Computed values

Task: estimate the AM05 result for CaAg2La intermetallic [#71].
Answer: electronic density of states near the Fermi level (within about 0.4 eV) 0.693 states/eV per atom

Q: What does HSE06 give for Mn [#223]?
A: The electronic density of states near the Fermi level (within about 0.4 eV) is 1.070 states/eV per atom.

Task: estimate the MS-B86bl result for Pt2AlGaGe2 [P-4m2] (remark: doubtful).
Answer: electronic density of states near the Fermi level (within about 0.4 eV) 0.345 states/eV per atom

Task: estimate the HISS result for CsRbPdCuCl6 [#119].
Answer: electronic density of states near the Fermi level (within about 0.4 eV) 0.199 states/eV per atom

Task: estimate the LDA result for tungsten vanadium carbide (WVC2) [#157].
Answer: electronic density of states near the Fermi level (within about 0.4 eV) 0.388 states/eV per atom

Q: What does rev-vdW-DF2 give for Ge3Sb4 [#227]?
A: The electronic density of states near the Fermi level (within about 0.4 eV) is 0.708 states/eV per atom.

Q: What does PBEsol give for half-Heusler HfRuSb?
A: The electronic density of states near the Fermi level (within about 0.4 eV) is 1.023 states/eV per atom.

Task: estimate the MGGAC result for Hf3ZrTi2Au3Cu3 [Cmm2] (+2.4% uniaxial strain along [001], other dimensions held).
Answer: electronic density of states near the Fermi level (within about 0.4 eV) 0.514 states/eV per atom

Task: estimate the HSE06 result for Ga5AlN2Sb4 [#156].
Answer: electronic density of states near the Fermi level (within about 0.4 eV) 0.099 states/eV per atom

Task: estimate the PBEsol result for scandium manganese ruthenium silicide (Sc2MnRu3Si4) [#21] (remark: doubtful: it relaxed to a cell whose proportions differ from the given one's by over 8%).
Answer: electronic density of states near the Fermi level (within about 0.4 eV) 0.626 states/eV per atom, spin polarisation in the vicinity of the Fermi level -13.83 %, Voigt–Reuss–Hill shear modulus 64.20 GPa, VRH-averaged elastic modulus E 170.6 GPa, highest zone-center phonon frequency of the computed cell 466.6 1/cm and highest spin magnetic moment among all atomic sites 2.040 μ_B

Task: estimate the PBEsol result for La4SnSeS2 [#119].
Answer: electronic density of states near the Fermi level (within about 0.4 eV) 0.468 states/eV per atom, Voigt–Reuss–Hill shear modulus 37.49 GPa, VRH-averaged elastic modulus E 95.73 GPa, highest zone-center phonon frequency of the computed cell 261.5 1/cm, energy of mixing ΔE_mix (reference states: La4SnSe3 and La4SnS3, both in space group I4/mmm) 0.726 meV atom⁻¹ and Poisson's ratio (Hill) 0.277

Q: What does PBEsol give for TiZn5 intermetallic [#10]?
A: The electronic density of states near the Fermi level (within about 0.4 eV) is 0.454 states/eV per atom and the highest zone-center phonon frequency of the computed cell is 271.8 1/cm.

Task: estimate the HSEsol result for MgYAg2 [P4/mmm].
Answer: electronic density of states near the Fermi level (within about 0.4 eV) 0.462 states/eV per atom and highest zone-center phonon frequency of the computed cell 214.9 1/cm

Q: What does r²SCAN+SOC give for platinum aluminum gallium germanide (Pt4AlGa3Ge4) [#215]?
A: The electronic density of states near the Fermi level (within about 0.4 eV) is 0.339 states/eV per atom and the energy of mixing ΔE_mix (reference states: PtGaGe and PtAlGe, both in space group F-43m) is -0.560 meV atom⁻¹.

Q: What does PBEsol give for Ti2VRh9 [P-3m1]?
A: The electronic density of states near the Fermi level (within about 0.4 eV) is 0.795 states/eV per atom, the Voigt–Reuss–Hill shear modulus is 155.9 GPa, the VRH-averaged elastic modulus E is 392.2 GPa, the highest zone-center phonon frequency of the computed cell is 272.3 1/cm, the energy of mixing ΔE_mix (reference states: TiRh3 and VRh3, both in space group Pm-3m) is -7.181 meV atom⁻¹ and the Poisson's ratio (Hill) is 0.258.

Task: estimate the MS2 result for gallium bismuth antimonide (Ga4Bi3Sb) [#215].
Answer: electronic density of states near the Fermi level (within about 0.4 eV) 0.093 states/eV per atom

Q: What does HISS give for La2W4Pb2SiGeC2 [#107]?
A: The electronic density of states near the Fermi level (within about 0.4 eV) is 0.301 states/eV per atom and the energy of mixing ΔE_mix (reference states: La2W4SiGe3C2 and La2W4Pb3SiC2, both in space group I4mm) is -38.23 meV atom⁻¹.

Q: What does PBEsol give for indium bismuth antimonide (In4BiSb3) [#107]?
A: The electronic density of states near the Fermi level (within about 0.4 eV) is 0.358 states/eV per atom, the highest zone-center phonon frequency of the computed cell is 141.5 1/cm and the energy of mixing ΔE_mix (reference states: InBi and InSb, both in space group P4/nmm) is 2.440 meV atom⁻¹.

Q: What does HSE06 give for Zr4Si3Ge5 [#8]?
A: The electronic density of states near the Fermi level (within about 0.4 eV) is 0.255 states/eV per atom, the Voigt–Reuss–Hill shear modulus is 92.64 GPa, the VRH-averaged elastic modulus E is 223.1 GPa, the highest zone-center phonon frequency of the computed cell is 371.2 1/cm, the Poisson's ratio (Hill) is 0.204 and the longitudinal acoustic velocity (polycrystalline average) is 6.226 km s⁻¹.

Task: estimate the HSE06 result for NbWAl [Imma].
Answer: electronic density of states near the Fermi level (within about 0.4 eV) 0.475 states/eV per atom and highest zone-center phonon frequency of the computed cell 534.6 1/cm

Q: What does LDA give for tantalum vanadium nitride (Ta2V4N3) [#12]?
A: The electronic density of states near the Fermi level (within about 0.4 eV) is 0.586 states/eV per atom.

Task: estimate the PBEsol result for tin lead germanide (SnPbGe10) [#8].
Answer: electronic density of states near the Fermi level (within about 0.4 eV) 0.116 states/eV per atom, Voigt–Reuss–Hill shear modulus 32.62 GPa, VRH-averaged elastic modulus E 82.33 GPa, highest zone-center phonon frequency of the computed cell 265.5 1/cm, energy of mixing ΔE_mix (reference states: SnGe5 and PbGe5, both in space group P3m1) 1.304 meV atom⁻¹ and Poisson's ratio (Hill) 0.262

Task: estimate the r2SCAN result for Co2AgAl2 intermetallic [#12].
Answer: electronic density of states near the Fermi level (within about 0.4 eV) 0.440 states/eV per atom, spin polarisation in the vicinity of the Fermi level -31.18 % and highest spin magnetic moment among all atomic sites 1.849 μ_B

Task: estimate the vdW-DF-cx result for WC-type VN.
Answer: electronic density of states near the Fermi level (within about 0.4 eV) 0.239 states/eV per atom

Q: What does r2SCAN give for hafnium zirconium titanium nitride (Hf2ZrTi3N6) [#12] (uniaxially strained by -0.8% along [100])?
A: The electronic density of states near the Fermi level (within about 0.4 eV) is 0.384 states/eV per atom, the ΔE vs. the undeformed cell is 0.845 meV atom⁻¹ and the σ (uniaxial, tension positive) is -3.222 GPa.

Task: estimate the BLYP result for Ta2RhAu intermetallic [#123].
Answer: electronic density of states near the Fermi level (within about 0.4 eV) 0.735 states/eV per atom and energy of mixing ΔE_mix (reference states: TaRh and TaAu, both in space group P4/mmm) -1.460 meV atom⁻¹

Experimentally, FePt (P4/mmm) has an ordered moment of 2.8 μB (for Fe, by neutron diffraction, on a bulk sample).
Task: estimate the HSE06 result for L10 FePt [#123].
Answer: electronic density of states near the Fermi level (within about 0.4 eV) 0.444 states/eV per atom, spin polarisation in the vicinity of the Fermi level -53.55 % and highest spin magnetic moment among all atomic sites 3.523 μ_B

Q: What does HSE06 give for Ba3SrN4Cl2 [#1] (remark: doubtful: a missing or small moment may come from starting with too little spin, or none)?
A: The electronic density of states near the Fermi level (within about 0.4 eV) is 0.158 states/eV per atom.

Task: estimate the rVV10 result for PdNb2S4TeSe [#8].
Answer: electronic density of states near the Fermi level (within about 0.4 eV) 0.204 states/eV per atom, Voigt–Reuss–Hill shear modulus 18.99 GPa, VRH-averaged elastic modulus E 49.18 GPa, highest zone-center phonon frequency of the computed cell 353.4 1/cm, energy of mixing ΔE_mix (reference states: PdNb2S4Se2 and PdNb2S4Te2, both in space group C2/m) 1.030 meV atom⁻¹ and Poisson's ratio (Hill) 0.295

Task: estimate the PBEsol result for Cd3In3Bi3SeS2 [Cm].
Answer: electronic density of states near the Fermi level (within about 0.4 eV) 0.111 states/eV per atom, Voigt–Reuss–Hill shear modulus 12.95 GPa, VRH-averaged elastic modulus E 35.18 GPa, Poisson's ratio (Hill) 0.359, longitudinal acoustic velocity (polycrystalline average) 3.046 km s⁻¹ and polycrystalline shear wave velocity 1.431 km s⁻¹

Q: What does LDA give for Sc6Ir3NiPd2 intermetallic [#65]?
A: The electronic density of states near the Fermi level (within about 0.4 eV) is 0.593 states/eV per atom.

Q: What does vdW-DF3-opt2 give for HgSe [C2/m]?
A: The electronic density of states near the Fermi level (within about 0.4 eV) is 0.278 states/eV per atom.